Computed values

Task: estimate the r2SCAN, of the electrons alone, at long wavelengths result for monoclinic La2MgO6Ti (#11).
Answer: refractive index 2.208 and birefringence 0.043

Task: estimate the r2SCAN, from the optical spectrum result for cubic B24Ba3Th (#229).
Answer: plasma energy of the free electrons 4.26 eV

Q: What does PBEsol give for rhombohedral As2CuLi4 (#160)?
A: The logarithmic mean energy of the phonons that couple is 19.0 meV, the product of λ and the phonons' mean square energy is 197 meV² and the thermodynamic critical field at 0 K is 0 mT.

Q: What does a calculation of effective masses (r2SCAN on HSE06+D3's structure, without spin-orbit coupling) give for orthorhombic AgSTl (#62)?
A: The mean hole mass is 0.68 mₑ, the density-of-states mass of the electrons is 0.60 mₑ, the electron mass in the lightest direction is 0.22 mₑ, the electron mass in the heaviest direction is 0.53 mₑ, the electrons' distance to the next band at their edge is 0.74 eV and the density-of-states mass of the holes is 1.32 mₑ.

Q: What does r²SCAN give for orthorhombic In2Se3 (#44)?
A: The volume is 30.1 Å³ per atom.
In the lab, In2Se3 (R-3m) shows a volume of 27.85 Å³/atom (diffraction).

Q: What does r²SCAN give for hexagonal As2CuPtSr2 (#187)?
A: The resistivity at 300 K is 38.6 μΩ cm.

Task: estimate the r²SCAN result for triclinic B4Ir4NbZn (#1).
Answer: net moment 0.00 μB per atom

Task: estimate the r2SCAN+rVV10 result for orthorhombic AsCs2LiO4 (#36).
Answer: energy of formation -2.00 eV per atom

Q: What does Boltzmann equation in PET-MAD, on a structure that the potential relaxed and DFT didn't give for tetragonal CuGaGe2P4 (#111) (temperature: 300)?
A: The share of the lattice thermal conductivity that is tunnelling between modes at 300 K by the Boltzmann equation in a learned potential is 0.0 %, the share of the heat-carrying phonons' scattering that is by four-phonon collisions at 300 K by the Boltzmann equation in a learned potential is 14 % and the free path beyond which half of the heat is carried at 300 K by the Boltzmann equation in a learned potential is 361.4 nm.

Q: What does r2SCAN+rVV10 give for SnO2 (C2/m)?
A: The static permittivity is 9.5.
As measured, SnO2 (P42/mnm) has a static permittivity of 9 (ceramic).

Task: estimate the optB86b-vdW result for tetragonal NNbO (#109).
Answer: energy of formation -1.83 eV per atom

Task: estimate the r²SCAN result for Pd2PtH2 (I4/mmm).
Answer: density 13.21 g/cm³, cohesive energy 3.74 eV/atom and states at Fermi level 0.292 per eV per atom

Q: What does PBEsol give for hexagonal PRhY (#187)?
A: The volume is 18.0 Å³ per atom.

Q: What does r2SCAN+rVV10 give for tetragonal Au2O4S (#88)?
A: The density is 8.06 g/cm³, the energy above competing phases is 86 meV/atom and the cohesive energy is 3.88 eV/atom.

Task: estimate the r2SCAN+rVV10 result for monoclinic AlIn3SSe5 (#6).
Answer: volume 25.8 Å³ per atom

Q: What does HSE06 give for BaSi2-type BaGe2?
A: The theoretical least direct gap is 1.06 eV.
In the lab, it shows a band gap of 1.0 eV (orthorhombic).

Task: estimate the HSE06 result for orthorhombic As2K2Si (#72).
Answer: theoretical band gap 1.70 eV

Q: What does r²SCAN give for FeB-type MnB (Pnma)?
A: The energy of formation is -0.47 eV per atom.
As measured, it has a formation enthalpy of -75.3 kJ/mol (orthorhombic, 298.15 K).

Q: What does the Bethe-Salpeter equation (on r2SCAN's bands) give for hexagonal ClLi (#194) (gap: G0W0)?
A: The binding energy of the lowest singlet exciton by the Bethe-Salpeter equation is 1.037 eV, the height of the first bright exciton above the lowest singlet is 0.000 meV, the total oscillator strength of the first bright exciton is 27.38 per nm³ and the height of the lowest singlet exciton above the lowest triplet is 225.1 meV.

Task: estimate the r²SCAN result for ZrBeC (P-6m2).
Answer: phonon-limited resistivity at 300 K along the best direction in r2SCAN 8.60 μΩ cm, ratio of the highest to the lowest resistivity by direction in r2SCAN 1.13, phonon-limited resistivity at 77 K by Ziman's formula in r2SCAN 0.52 μΩ cm, rise of the phonon-limited resistivity with temperature at 300 K in r2SCAN 0.50 % per K, Drude lifetime of the electrons at 300 K in r2SCAN 66.2 fs and plasma energy in r2SCAN 2.82 eV

Task: estimate the r2SCAN+rVV10 result for hexagonal Be3O4Sr (#190).
Answer: energy of formation -3.03 eV per atom

Q: What does r2SCAN+rVV10 give for monoclinic FI2KO5 (#7)?
A: The hydrostatic piezoelectric coefficient is 28.8 pC/N, the largest piezoelectric shear coefficient is 74.1 pC/N and the largest coupling of a shear thickness vibration is 33.3 %.

Task: estimate the PBEsol with the coupling to phonons result for tetragonal B2CaNRh2 (#139).
Answer: Sommerfeld coefficient γ 5.31 mJ/(mol K²)

Task: estimate the r2SCAN+rVV10 result for tetragonal ClHK2 (#123).
Answer: net moment 0.00 μB per atom